First-principles data

Hg3 Se1 Te2 (I-4m2), (100)-oriented surface, 4.5 Å thick film / DFT-PBEsol / EA 4.08 eV
germanium monosulfide (R3m), (11-20)-oriented surface, 22.6 Å thick film / DFT-PBEsol / EA 4.14 eV [observed: GeS (Pnma): electron affinity 4.11 eV (photoemission ionisation energy minus band gap)]
ordered In0.5Ga0.5P0.5As0.5 (R3m), (11-20)-oriented surface, 8.1 Å thick film / WC / EA 3.82 eV
ordered Sn0.2Ge0.8S0.2Te0.8 (R3m), (11-20)-oriented surface, 8.4 Å thick film / DFT-PBEsol / EA 4.07 eV
ordered CdS0.2Te0.8 (R3m), (11-20)-oriented surface, 6.8 Å thick film / DFT-PBEsol / EA 3.88 eV
Bi2 In1 S2 Sb1 Te4 (Pm), two-dimensional crystal, 1-layer-thick film / PBE+D3(BJ) (remark: doubtful) / EA 4.36 eV
ordered AlP0.2As0.8 (I-4m2), (100)-oriented surface, 6.0 Å thick film / DFT-HSE06 / EA 4.98 eV
ordered KCd0.5Zn0.5Bi (P-6m2), (11-20)-oriented surface, 9.6 Å thick film / DFT-HSE06 / EA 3.01 eV
monoclinic aluminum niobate (C2/m), (100)-oriented surface, 11.7 Å thick film / DFT-PBE / EA 4.31 eV
ordered Cd0.5Zn0.5S0.5Se0.5 (P3m1), (11-20)-oriented surface, 8.2 Å thick film / DFT-PBEsol / EA 4.18 eV
AgP2 (P21/c), (001) surface, 7.1 Å film / DFT-PBEsol / EA 5.09 eV
Ge1 Si4 Sn1 (Cm), (010)-oriented surface, H-terminated 8.0 Å slab / WC / EA 3.50 eV
Mo1 S1 Se1 (Cm), two-dimensional crystal, 2L / rSCAN (remark: doubtful) / EA 4.07 eV
chalcostibite CuSbS2 (Pnma), (100) surface, 9.0 Å film / r²SCAN+rVV10 / EA 4.76 eV [observed: CuSbS2 (Pnma): electron affinity 3.43 eV (XPS)]
ordered Ga0.5Al0.5N (P3m1), (11-20)-oriented surface, 6.3 Å thick film / DFT (LDA) / EA 3.87 eV
In2TeSe (P3m1), sheet, 2 layers / HSE06@PBE / EA 4.15 eV
ordered ZnS0.8Te0.2 (I-4m2), (100)-oriented surface, 3.9 Å thick film / DFT-PBEsol (remark: doubtful: the cells may differ in a second way, such as a distortion that only some of them made, so their differences needn't come from the stated change) / EA 3.19 eV
wurtzite AlAs (P63mc), (11-20) surface, 4.0 Å film / RPBE / EA 3.39 eV [observed: AlAs (zincblende, F-43m): electron affinity 3.5 eV (298 K)]
ordered WS1.5Se0.5 (Cm), two-dimensional crystal, 2L / HSE06@PBE (remark: doubtful) / EA 3.41 eV
O6 Sn5 Zn1 (Pmm2), two-dimensional crystal, 2L / PBE+D3(BJ) (remark: doubtful) / EA 2.96 eV
CaHCl (P63/mmc), (11-20) surface, 3.8 Å film / PW91 / EA 2.35 eV
Ge1 N2 O1 Si1 (P21), (100)-oriented surface, 19.2 Å thick film / PBE0@PBE / EA 2.94 eV
ZrSn2S6 (C2/m), sheet, 2 layers / DFT (LDA) / EA 6.00 eV
ordered In0.75Ga0.25Se (Pm), two-dimensional crystal, 1-layer-thick film / PBE+D3(BJ) (remark: doubtful) / EA 4.27 eV
orthorhombic barium bromide (Pnma), (001)-oriented surface, 14.8 Å thick film / DFT-PBEsol / EA 1.90 eV
cesium telluride (Pnma), (001)-oriented surface, 17.1 Å thick film / DFT-PBEsol / EA 1.35 eV [observed: Cs2Te (Pnma): electron affinity 0.2 eV]
SrZn2Sb2 (P-3m1), (11-20) surface, 6.7 Å film / DFT-PBEsol / EA 3.34 eV
ordered Ga0.2Al0.8P (I-4), (100)-oriented surface, 4.3 Å thick film / DFT-PBEsol / EA 5.09 eV
ordered Ga0.2Al0.8As (Imm2), (100)-oriented surface, 6.0 Å thick film / DFT-PBE / EA 5.06 eV
lead bromide iodide, two-dimensional crystal / r²SCAN+rVV10 / EA 3.94 eV
O3 Sn2 Zn1 (P21/m), two-dimensional crystal, 2L / HSE03 / EA 3.08 eV
rhombohedral indium oxide, (0001)-oriented surface, 9.7 Å thick film / PBEsol+D3(BJ) / EA 5.11 eV [observed: In2O3 (Ia-3): electron affinity 4.5 eV]